Calculated properties

When a (001) surface slab of Pd2Te (about 12 Å thick, with Ni for the outermost Pd) is calculated with PBEsol, the D(E) averaged from about 0.2 eV below to about 0.2 eV above E_F is 0.702 states/eV per atom. When a neutral W vacancy in scheelite-type BaWO4 (I41/a) (24-atom cell) is calculated with HISS, the calculated width of the largest electronic gap close to E_F is 3.451 eV, the calculated highest occupied to lowest unoccupied eigenvalue gap is 3.451 eV, the total spin magnetic moment of the cell is 6 Bohr magnetons and the largest local spin magnetic moment μ_spin is 1.385 Bohr magnetons. When Zr2Sn2S7Se (Pm) is calculated with LDA (remark: doubtful: the gap is so narrow that the bands may be crossed or inverted), the calculated E_g (direct) is 0.060 eV. When Ra2TlTaO6 (Fm-3m) is calculated with HSE12s (remark: doubtful), the hole effective mass (harmonic mean over directions) is 0.681 m₀. When Ga substituting for Mg in Ca2MgAg4Al3 (P-4m2) (1 in 4) is calculated with PET-OMat-S (machine-learned potential), the ΔE_sub is -0.02 eV. We ran SG4 on a (110) surface slab of MgRuGa (about 14 Å thick, with Sn for the outermost Ga) and found that its D(E) averaged from about 0.2 eV below to about 0.2 eV above E_F is 0.773 states/eV per atom. When the (100) surface of CdHg2Zn2Te5 (I-4m2) (6.7 Å film) is calculated with PBEsol, the surface energy per unit area is 0.27 J m-2. We ran PBEsol on a neutral Ga monovacancy in Ti3GaC (Pm-3m) (40-atom cell, from the pure elements) and found that its defect formation enthalpy ΔH_f is 4.15 eV. We ran MGGAC on Y8Ge5Te (I-4) and found that its D(E) averaged from about 0.4 eV below to about 0.4 eV above E_F is 0.678 states/eV per atom. We ran r2SCAN on Ag substituting for Cu in La2CuIn7 (P4mm) (1 in 4) and found that its D(E) averaged from about 0.4 eV below to about 0.4 eV above E_F is 0.385 states/eV per atom. When CdHgZn2TeSe3 (Pm) is calculated with PBEsol+D3(BJ) (remark: doubtful: it includes the strain energy of another functional's geometry), the mixing enthalpy with respect to Pm CdHgZn2Te4 and Pm CdHgZn2Se4 is 21.69 meV per atom. When Nb2MnIr3 (P2/m) is calculated with PBEsol (remark: doubtful: it relaxed to a cell whose proportions differ from the given one's by over 8%), the D(E) averaged from about 0.4 eV below to about 0.4 eV above E_F is 0.677 states/eV per atom, the spin polarization near E_F is -15.42 % and the largest local spin magnetic moment μ_spin is 1.305 Bohr magnetons. We ran PBEsol on Ga substituting for Zn (4-fold site) in Ba2MgZn3Si4 (P-4m2) (1 in 12) and found that its ΔE_sub is -0.23 eV. We ran r2SCAN+SOC on Ti substituting for Sc in La3ScZn4 (P4/mmm) (1 in 4) and found that its D(E) averaged from about 0.4 eV below to about 0.4 eV above E_F is 0.927 states/eV per atom. When HfAlC2 (P4/mmm) is calculated with r2SCAN, the D(E) averaged from about 0.4 eV below to about 0.4 eV above E_F is 0.516 states/eV per atom. We ran HSE06 on a neutral Rh monovacancy (4-fold site) in Rh5PdSe8 (I-4m2) (28-atom cell, from the pure elements) (remark: doubtful: it includes the strain energy of another functional's geometry) and found that its defect formation enthalpy ΔH_f is 0.94 eV. When Al4PAsSb2 (P3m1) is calculated with optB88-vdW, the electron band mass is 0.21 m₀. When an isolated sheet of In3Ga3STe5 (Cm) (1 layer) is calculated with HSE06+D3(BJ), the calculated E_gap is 1.87 eV. When an Yb3AuIn3Ge2(10-10) slab (P-62m) (6.3 Å film) is calculated with GAM, the E_vac − E_F is 3.51 eV. We ran MS2 on Ta substituting for Ti in a sheet of TiS2 (25% Ta) and found that its E_vac − E_F is 5.54 eV. When a (100) surface slab of Fe2RhAu (about 8 Å thick ({110} on the underlying tetragonal axes)) is calculated with TM, the E_vac − E_F is 4.81 eV. We ran PET-OMat-S (machine-learned potential) on Ru2Ni6SiGe3 (Pm) and found that its compression modulus is 186 GPa. We ran r2SCAN on B4Te3SeS4 (P1) and found that its electron band mass is 0.51 m₀. Experiment gives NbPt2 (Immm) a = 2.801, b = 3.951, c = 8.459 Å (diffraction, on the paper's own axes). When NbPt2 (Immm) is calculated with r2SCAN, the a-axis lattice constant is 2.806 Å, the b lattice parameter is 3.971 Å and the unit-cell parameter c is 8.519 Å.